Simulation summary

ZnBeS2 (space group I-42d) | r2SCAN | volume: 16.8 Å³/atom
CuZr₂Si₂PSe (space group P4/nmm) | r2SCAN | density: 5.81 g/cm³ | energy above competing phases: 11 meV/atom | cohesive energy: 5.33 eV/atom | states at Fermi level: 0.12 per eV per atom
Au₂KSb₂ (space group P4/nmm) | r2SCAN+rVV10 | energy of the cheapest swap of two unlike atoms: 0.79 eV
(0001)-oriented Ga₄Co₅As₂ surface (space group R3̄m), slab: large | RPBE | adsorption energy of Cl by RPBE: 0.04 eV
CdCN₂ (cadmium carbodiimide) (space group R3̄m) | r2SCAN | shear modulus: 24 GPa | Young's modulus: 66 GPa
IrSiTe (space group Fdd2) | r2SCAN+rVV10 | net magnetic moment: 0.00 μB/atom
CuNiSb₂ (space group P3̄m1) | r2SCAN | volume: 18.3 Å³/atom; vs lab value: volume = 18.26 Å³/atom (diffraction)
(0001)-oriented Al₃CuTi₅ surface (space group P6₃/mcm) | r2SCAN | surface energy: 2.00 J/m2